At the LDA level, MgAl2SnO6 [R32] shows a volume of 9.3 Å³ per atom. At the r2SCAN level, Pt3TeSSe4 [Cm, No. 8] (remark: doubtful: it includes the strain energy of another functional's geometry) shows a formation energy of -0.41 eV per atom. According to PBE, MoW [Cmmm, No. 65] ((010) in-plane biaxial strain of +1.5%, no out-of-plane cell relaxation) (remark: doubtful) has an energy relative to the unstrained cell of 12.50 meV/atom. At the rigid-ion Morse (force field) level, GeSiO4 [Cmmm, No. 65] ((001)-plane biaxial strain: +3%) shows an energy relative to the unstrained cell of 20.48 meV/atom and a mean in-plane stress, positive in tension of 11.33 GPa. At the SCAN level, MoTa2Si6 [I4/mmm, No. 139] shows a density of states within about 0.2 eV of the Fermi level of 0.217 states/eV per atom. According to MACE-MPA-0 (machine-learned potential), SnGaMn6 [P-6m2, No. 187] has a bulk modulus of 71 GPa. At the PBEsol level, manganese metastannate (MnSnO3) [R3c, No. 161] ((0001)-plane biaxial strain: +2%) shows a magnetic moment of 0.00 μB per atom. According to PBE+U, CoMg3Sr4F16 [Cm, No. 8] has a magnetic moment of 0.12 μB per atom. At the r2SCAN+rVV10 level, Sn2Au3Ni3 [R-3m, No. 166] ((10-10)-plane biaxial strain: +2%) shows a density of states within about 0.2 eV of the Fermi level of 0.435 states/eV per atom. According to MS2, Al8As7Sb [Pmm2, No. 25] (remark: doubtful) has an electron effective mass of 0.31 electron masses. At the PBEsol level, a sheet of SnGeSSe (remark: doubtful: the k-points may have missed a band edge, or a crossing of bands) shows an electron affinity of 3.78 eV. Experiment gives unstrained Cs2SnI6 (Fm-3m) a volume of 43.67 Å³/atom (293 K, diffraction). According to PBE, Cs2SnI6 [Fm-3m] (-2.25% uniaxial strain along [111]) has a volume of 48.0 Å³ per atom. According to PBE, MgZn2 [C2/c] has a shortest distance from Zn to another atom of 2.791 Å. At the LDA level, CoFe2YH6 [Amm2, No. 38] (lattice fixed to that of YV2CoH6) shows a magnetic moment of 0.36 μB per atom. At the PBEsol level, a 2D sheet of WSeTe (in-plane ε_xx = ε_yy = -2%) (remark: doubtful) shows an electron affinity of 3.90 eV. At the PBE level, SiGe [R-3m, No. 166] shows a formation energy of 0.02 eV per atom. Experimentally, TiN (Fm-3m) has a C44 of 170 GPa (cubic), a Poisson's ratio of 0.19 (polycrystal, 298 K), a longitudinal speed of sound of 9.4 km/s (Brillouin scattering), a transverse speed of sound of 5.72 km/s (Brillouin scattering) and a Debye temperature of 636 K (B1, calorimetric, computed per mole of metal atoms only, low-temperature specific heat). At the LDA level, titanium nitride (TiN) shows an elastic constant C44 of 178.2 GPa, a Poisson's ratio (Hill average) of 0.233, a longitudinal speed of sound in a polycrystal of 10.37 km/s, a transverse speed of sound in a polycrystal of 6.120 km/s and an elastic Debye temperature of 967.8 K. At the r2SCAN+rVV10 level, CaSrHfSnO6 [Pmmm] (remark: doubtful) shows a hole mass (harmonic mean over directions) of 1.198 m_e. According to PBEsol, Ru2SrBaO6 [P4/mmm, No. 123] ((100) in-plane biaxial strain of -1.5%, no out-of-plane cell relaxation) has a mean distance to the nearest neighbour of 2.106 Å, a shortest distance from Sr to its first shell of neighbours of 2.692 Å and a longest distance from Sr to its first shell of neighbours of 2.775 Å. Experimentally, ZrN (Fm-3m) has a volume of 11.99 Å³/atom (diffraction). At the revPBE level, rock-salt ZrN [Fm-3m] shows a volume of 12.2 Å³ per atom. At the PBE level, Sn3CdO4 [Pm-3m, No. 221] shows a density of states within about 0.2 eV of the Fermi level of 0.121 states/eV per atom. At the r2SCAN level, Ni9Pt2Pd [P4/mmm, No. 123] shows a density of states within about 0.4 eV of the Fermi level of 1.261 states/eV per atom, a spin polarisation near the Fermi level of -74.48 % and a largest spin moment on one atom of 0.877 μB. According to PBE+D3(BJ), AlB3Sb4 [P-6m2] (remark: doubtful) has a density of states within about 0.2 eV of the Fermi level of 0.286 states/eV per atom. According to CHGNet 0.3.0 (machine-learned potential), K3CsCl4 [Pm-3m, No. 221] ((001)-plane biaxial strain: -0.8%) has a volume of 35.0 Å³ per atom. According to CHGNet 0.3.0 (machine-learned potential), HfTiN2 [P-6m2] (-2% biaxial strain in the (10-10) plane) has an energy relative to the unstrained cell of 11.37 meV/atom and a mean in-plane stress, positive in tension of -8.825 GPa. At the PBEsol+D3 level, 3C-silicon carbide (remark: doubtful: it includes the strain energy of another functional's geometry) shows an energy relative to the P3m1 structure of -1.06 meV/atom. At the PET-MAD-S 1.6 (machine-learned potential) level, a sheet of TaTeSe (+2.4% uniaxial strain in its plane, at right angles to a shortest lattice vector) shows an energy relative to the unstrained cell of 3.753 meV/atom and a uniaxial stress, positive in tension of 1.375 N/m. According to PBEsol, InGa2YN4 [I-4m2, No. 119] (remark: doubtful: the gap is so narrow that the bands may be inverted) has a hole mass (harmonic mean over directions) of 0.152 m_e. At the RPBE level, Ru6GeSi [P4/mmm, No. 123] shows a density of states within about 0.2 eV of the Fermi level of 1.661 states/eV per atom, a spin polarisation near the Fermi level of -7.83 % and a largest spin moment on one atom of 0.333 μB. According to PET-OMAD-S (machine-learned potential), TiSiC2 [P3m1, No. 156] has a volume of 11.6 Å³ per atom. At the SCAN level, MnNa4N2S [P4/mmm, No. 123] shows a density of states within about 0.2 eV of the Fermi level of 0.244 states/eV per atom. According to revPBE, Mn3VN [Pm-3m, No. 221] (remark: doubtful: it includes the strain energy of another functional's geometry) has a formation energy of -0.24 eV per atom.